Crystal  Symmetry  Case  expt.  Method  Remark  Result
SrZnO2  P4/mmm, No. 123  -  -  GGA-PBE  -  arithmetic mean of the Voigt and Reuss shear moduli 62.75 GPa; Young's modulus E in the Hill approximation 157.2 GPa; C11 182.9 GPa; C12 78.19 GPa; C13 57.58 GPa; C33 201.2 GPa
Hf2Ge2PI  P4mm, No. 99  fixed Hf2Si2PI cell  -  GGA-PBE  -  arithmetic mean of the Voigt and Reuss shear moduli 51.46 GPa; Young's modulus E in the Hill approximation 123.8 GPa; C11 214.0 GPa; C12 68.09 GPa; C13 38.23 GPa; C33 55.49 GPa
Ba2OsAlS6  Fm-3m, No. 225  -  -  MACE-MPA-0 (machine-learned potential)  -  arithmetic mean of the Voigt and Reuss shear moduli 18.35 GPa; Young's modulus E in the Hill approximation 50.77 GPa; C11 107.6 GPa; C12 55.27 GPa; C44 14.42 GPa; VRH Poisson's ratio 0.384
InGa2As2Sb  P3m1, No. 156  -  -  PBE+D3(BJ)  doubtful  arithmetic mean of the Voigt and Reuss shear moduli 28.19 GPa; Young's modulus E in the Hill approximation 71.76 GPa; C11 93.13 GPa; C12 33.21 GPa; C13 27.69 GPa; C33 111.2 GPa
InGa2AlSb4  Pmm2, No. 25  -  -  PET-OMat-S (machine-learned potential)  -  arithmetic mean of the Voigt and Reuss shear moduli 24.07 GPa; Young's modulus E in the Hill approximation 60.55 GPa; VRH Poisson's ratio 0.258; empirical-model Hv 3.635 GPa; longitudinal sound speed in the polycrystalline material 3.824 km/s; polycrystalline transverse sound velocity 2.185 km/s
TiTaMo2  Fm-3m, No. 225  -  -  MACE-MPA-0 (machine-learned potential)  -  arithmetic mean of the Voigt and Reuss shear moduli 44.02 GPa; Young's modulus E in the Hill approximation 122.1 GPa; C11 308.5 GPa; C12 115.3 GPa; C44 24.37 GPa; VRH Poisson's ratio 0.387
LaYO3  P3m1, No. 156  -  -  GGA-PBEsol  -  arithmetic mean of the Voigt and Reuss shear moduli 40.01 GPa; Young's modulus E in the Hill approximation 109.1 GPa; C11 225.0 GPa; C12 144.8 GPa; C13 89.88 GPa
CdHgSeTe  Pmm2  -  -  LDA  doubtful  arithmetic mean of the Voigt and Reuss shear moduli 14.21 GPa; Young's modulus E in the Hill approximation 38.99 GPa; VRH Poisson's ratio 0.371; longitudinal sound speed in the polycrystalline material 3.147 km/s; polycrystalline transverse sound velocity 1.423 km/s; θD^el 152.5 K
cubic perovskite PbZrO3  -  -  C11 = 180 GPa (cubic perovskite, single crystal, paraelectric phase, just above Tc, slightly clamped, Brillouin light scattering), C44 = 71.3 GPa (cubic perovskite, single crystal, paraelectric phase, about 151 K above the antiferroelectric transition, Brillouin light scattering)  GGA-PBEsol  -  arithmetic mean of the Voigt and Reuss shear moduli 82.29 GPa; Young's modulus E in the Hill approximation 212.6 GPa; C11 327.3 GPa; C12 91.26 GPa; C44 64.42 GPa
LiAu3O2  R-3m, No. 166  -  -  SevenNet-l3i5 (machine-learned potential)  -  arithmetic mean of the Voigt and Reuss shear moduli 9.56 GPa; Young's modulus E in the Hill approximation 27.30 GPa; C11 80.17 GPa; C12 56.53 GPa; C13 55.92 GPa; C33 73.44 GPa
TiSF2  P4/mmm  on the lattice of HfSF2  -  GGA-PBEsol  -  arithmetic mean of the Voigt and Reuss shear moduli 39.79 GPa; Young's modulus E in the Hill approximation 91.03 GPa; C11 108.5 GPa; C12 -2.50 GPa; C13 5.43 GPa
PbTiO2Se  P4/mmm, No. 123  -  -  GGA-PBE  -  arithmetic mean of the Voigt and Reuss shear moduli 54.70 GPa; Young's modulus E in the Hill approximation 139.7 GPa; C11 243.4 GPa; C12 139.6 GPa; C13 28.27 GPa; C33 142.1 GPa
Zn2SeTe  R-3m, No. 166  -  -  PET-OMAD-S (machine-learned potential)  -  arithmetic mean of the Voigt and Reuss shear moduli 26.51 GPa; Young's modulus E in the Hill approximation 69.86 GPa; C11 95.75 GPa; C12 41.98 GPa; C13 51.83 GPa; C33 92.77 GPa
gamma-CuCl  -  -  shear modulus = 8.9 GPa, Young's modulus = 24.8 GPa, C11 = 45.4 GPa (sphalerite), C12 = 36.3 GPa (single crystal, 300 K), C44 = 15.35 GPa (sphalerite)  GFN1-xTB (tight binding)  -  arithmetic mean of the Voigt and Reuss shear moduli 12.66 GPa; Young's modulus E in the Hill approximation 35.47 GPa; C11 69.52 GPa; C12 54.80 GPa; C44 18.21 GPa
L12 FeNi3  -  -  C11 = 246 GPa (298 K), C12 = 153.8 GPa (rectangular parallelepiped resonance), C44 = 124 GPa (298 K)  SevenNet-0 (machine-learned potential)  -  arithmetic mean of the Voigt and Reuss shear moduli 54.55 GPa; Young's modulus E in the Hill approximation 148.2 GPa; C11 218.6 GPa; C12 152.2 GPa; C44 76.12 GPa; VRH Poisson's ratio 0.358
RuNiSi4  R-3m, No. 166  -  -  PET-OMat-S (machine-learned potential)  -  arithmetic mean of the Voigt and Reuss shear moduli 31.89 GPa; Young's modulus E in the Hill approximation 89.36 GPa; C11 185.2 GPa; C12 132.3 GPa; C13 124.0 GPa; C33 226.2 GPa
RuCoVSi6  P3m1, No. 156  -  -  PET-OMat-S (machine-learned potential)  -  arithmetic mean of the Voigt and Reuss shear moduli 49.45 GPa; Young's modulus E in the Hill approximation 133.0 GPa; C11 176.5 GPa; C12 127.0 GPa; C13 104.7 GPa; C33 269.4 GPa
Al3PAs2  P3m1, No. 156  -  -  GFN1-xTB (tight binding)  -  arithmetic mean of the Voigt and Reuss shear moduli 30.84 GPa; Young's modulus E in the Hill approximation 80.44 GPa; C11 117.4 GPa; C12 47.88 GPa; C13 40.10 GPa; C33 125.6 GPa
half-Heusler YNiBi  -  -  -  BLYP  -  arithmetic mean of the Voigt and Reuss shear moduli 42.72 GPa; Young's modulus E in the Hill approximation 108.5 GPa; C11 153.0 GPa; C12 41.55 GPa; C44 35.73 GPa
ScIn2AlO6  P-6m2, No. 187  -  -  MACE-MPA-0+D3(BJ) (machine-learned potential)  -  arithmetic mean of the Voigt and Reuss shear moduli 69.58 GPa; Young's modulus E in the Hill approximation 183.1 GPa; C11 255.2 GPa; C12 149.5 GPa; C13 103.8 GPa; C33 265.9 GPa
Ga3AlPSb3  Cm  -  -  PET-MAD-S 1.6 (machine-learned potential)  -  arithmetic mean of the Voigt and Reuss shear moduli 32.48 GPa; Young's modulus E in the Hill approximation 81.23 GPa; VRH Poisson's ratio 0.251; empirical-model Hv 4.904 GPa; longitudinal sound speed in the polycrystalline material 4.454 km/s; polycrystalline transverse sound velocity 2.570 km/s
Pb5C4Ge  R3m, No. 160  -  -  PET-MAD-S 1.6 (machine-learned potential)  -  arithmetic mean of the Voigt and Reuss shear moduli 30.47 GPa; Young's modulus E in the Hill approximation 79.45 GPa; C11 116.5 GPa; C12 42.29 GPa; C13 42.35 GPa; C33 120.9 GPa
InSc2N3  Immm, No. 71  fixed YSc2N3 cell  -  GGA-PBE  -  arithmetic mean of the Voigt and Reuss shear moduli 97.97 GPa; Young's modulus E in the Hill approximation 241.0 GPa
CrFe3Si4  R3  -  -  PET-OMat-S (machine-learned potential)  -  arithmetic mean of the Voigt and Reuss shear moduli 125.5 GPa; Young's modulus E in the Hill approximation 309.6 GPa; C11 373.3 GPa; C12 110.4 GPa; C13 101.4 GPa; C33 367.6 GPa